{"compound": "InAl3As3Sb", "space_group": "Ima2", "system": "in the GaAl3As3Sb lattice", "method": "DFT-PBE", "hole effective mass mh* harmonically averaged over directions [m_e]": 0.245}
{"compound": "TaWS2Se2", "space_group": "P-6m2", "system": "uniaxial strain ∥ [11-20]: +1.6%, transverse dimensions constant", "method": "PBE+D3(BJ)", "N(E) within ~0.2 eV of EF [states/eV per atom]": 0.432}
{"compound": "TiMoCo6", "space_group": "P-6m2", "method": "MACE-MPA-0 (machine-learned potential)", "remark": "without LO-TO splitting", "maximum zone-center phonon frequency (no LO-TO splitting) [1/cm]": 248}
{"compound": "CoNi", "space_group": "Fd-3m", "method": "DFT (LDA)", "remark": "doubtful: it includes the strain energy of another functional's geometry", "formation energy from the elements [eV/atom]": 0.02}
{"compound": "BN", "space_group": "P6_3/mmc", "system": "(0001) plane strained biaxially by +3.6%, remaining dimensions unchanged", "method": "DFT-r2SCAN", "conduction-band effective mass [m_e]": 0.56}
{"compound": "AlCl3", "system": "sheet, +3% biaxial strain in its plane", "method": "PW91", "ionization potential [eV]": 8.13}
{"compound": "HfCo4Al8", "space_group": "I4/mmm", "method": "DFT-PBE", "formation energy from the elements [eV/atom]": -0.48}
{"compound": "Ta2NbC3", "space_group": "P-62c", "system": "in the Ta2NbN3 lattice", "method": "PET-OMat-S (machine-learned potential)", "elastic constant C44 [GPa]": 151.3}
{"compound": "ordered Mg0.5Zn0.5O", "space_group": "P3m1", "system": "(0001) in-plane biaxial strain of -1.5%", "method": "WC", "calculated bandgap [eV]": 1.68, "expt.": "Mg0.5Zn0.5O (alloy, P63mc): band gap = 4.5 eV (film)"}
{"compound": "LiZn3B", "space_group": "P6/mmm", "system": "at 12 GPa", "method": "DFT-PBE", "remark": "doubtful", "N(E) within ~0.2 eV of EF [states/eV per atom]": 0.220}
{"compound": "Sc4Al3N7", "space_group": "R-3m", "method": "DFT-PBEsol", "conduction-band effective mass [m_e]": 0.32}
{"compound": "ZnSiN2", "space_group": "R3m", "system": "-1.5% uniaxial strain along [11-20]", "method": "DFT-PBEsol", "average transverse strain [%]": 0.397}
{"compound": "SrTiO3", "space_group": "P4mm", "method": "DFT-PBE", "⟨ε∞⟩": 6.128, "mean long-wavelength refractive index": 2.475, "refractive index difference ne − no": -0.030, "expt.": "SrTiO3 (Pm-3m): refractive index = 2.409 (single crystal, at 589 nm, Verneuil boule); SrTiO3 (perovskite, Pm-3m): electronic permittivity = 5.2; SrTiO3 (phase not stated): size of the birefringence = 0.0024 (single crystal, fully 18O-substituted, approximate low-temperature maximum, under 1.40 kV/cm along [110], rotating analyzer)"}
{"compound": "CdCoF4", "space_group": "Cmmm", "system": "under +1.5% shear between [001] and [100]", "method": "DFT-PBEsol", "⟨dNN⟩ [Å]": 2.054, "minimum distance from Co to its nearest neighbors [Å]": 1.985, "maximum distance from Co to its first-shell neighbors [Å]": 2.077}
{"compound": "AuTlAsCl", "space_group": "P3m1", "system": "at 1 GPa", "method": "DFT (LDA)", "N(E) within ~0.2 eV of EF [states/eV per atom]": 0.607}
{"compound": "SrCrNiO4", "space_group": "Pmmn", "method": "PBE+U", "cell volume per atom [Å^3/atom]": 12.8}
{"compound": "AlTaO4", "space_group": "I-4m2", "system": "(001) in-plane biaxial strain of -2%", "method": "PET-MAD-S 1.6 (machine-learned potential)", "cell volume per atom [Å^3/atom]": 11.2, "expt.": "unstrained AlTaO4 (C2/m): volume = 11.73 Å³/atom (diffraction)"}
{"compound": "GaAlO3", "space_group": "Pm-3m", "method": "DFT-r2SCAN", "N(E) within ~0.2 eV of EF [states/eV per atom]": 0.358, "Hill shear modulus [GPa]": 75.90, "E_VRH [GPa]": 201.0, "elastic constant C11 [GPa]": 293.9, "elastic constant C12 [GPa]": 138.5, "elastic constant C44 [GPa]": 74.73}
{"compound": "ordered W0.5Mo0.5O3", "space_group": "P4/mmm", "system": "at 4 GPa", "method": "DFT-r2SCAN", "calculated lowest direct band-gap energy E_dir [eV]": 0.536}
{"compound": "Zr3Se2S4", "space_group": "P-1", "system": "on the lattice of Sn3Se2S4", "method": "HSE06@PBE", "calculated bandgap [eV]": 1.68}
{"compound": "Al2Co", "space_group": "P4/mmm", "method": "EAM (force field)", "remark": "doubtful: the cell's symmetry or starting geometry may have kept it from a lower structure", "cell volume per atom [Å^3/atom]": 16.9}
{"compound": "ordered Sn0.2Si0.3Ge0.5", "space_group": "R3m", "system": "under +2.25% shear between [010] and [001]", "method": "DFT-PBEsol", "⟨dNN⟩ [Å]": 2.445, "minimum distance from Ge to its nearest neighbors [Å]": 2.393, "maximum distance from Ge to its first-shell neighbors [Å]": 2.641}
{"compound": "SnGeTe4", "space_group": "Cmc21", "method": "rev-vdW-DF2", "N(E) within ~0.4 eV of EF [states/eV per atom]": 0.450}
{"compound": "ZrS2", "system": "sheet", "method": "HSE06@PBE", "electron affinity χ [eV]": 5.47}
{"compound": "Sc2AlN3", "space_group": "P-3m1", "system": "+1% strain applied along the [1-100] axis", "method": "DFT-PBEsol", "calculated bandgap [eV]": 0.26}
{"compound": "In5AlSb6", "space_group": "P3m1", "system": "in the Ga5AlSb6 lattice", "method": "PET-OMAD-S (machine-learned potential)", "remark": "without LO-TO splitting", "maximum zone-center phonon frequency (no LO-TO splitting) [1/cm]": 358}
{"compound": "FeCoSn2", "space_group": "P2/m", "method": "DFT-PBEsol", "formation energy from the elements [eV/atom]": -0.10}
{"compound": "Nb4C3", "space_group": "R-3m", "system": "-1% uniaxial strain along [11-20]", "method": "MACE-MPA-0 (machine-learned potential)", "remark": "doubtful: the cells may differ in a second way, such as a distortion that only some of them made, so their differences needn't come from the stated change", "cell volume per atom [Å^3/atom]": 12.6}
{"compound": "Sn5SiGe6", "space_group": "P31m", "method": "DFT-PBE", "lattice parameter a [Å]": 7.461, "c [Å]": 7.075, "volumetric mass density [g/cc]": 5.147, "⟨dNN⟩ [Å]": 2.576, "minimum distance from Sn to its nearest neighbors [Å]": 2.657, "maximum distance from Sn to its first-shell neighbors [Å]": 2.716}
{"compound": "Sc2PtLi", "space_group": "Fm-3m", "method": "DFT-PBE", "remark": "without LO-TO splitting", "maximum zone-center phonon frequency (no LO-TO splitting) [1/cm]": 373}
{"compound": "WO3", "space_group": "P-42_1m", "system": "(001) in-plane biaxial strain of -1.5%", "method": "DFT-PBE", "lattice parameter a [Å]": 7.520, "c [Å]": 4.011, "volumetric mass density [g/cc]": 6.790, "⟨dNN⟩ [Å]": 1.792, "minimum distance from W to its nearest neighbors [Å]": 1.751, "maximum distance from W to its first-shell neighbors [Å]": 2.262, "expt.": "unstrained WO3 (P21/c): density = 7.16 g/cm³ (crystalline, approximate)"}
{"compound": "Mg2PI", "space_group": "R3m", "method": "DFT-PBEsol", "calculated bandgap [eV]": 1.06}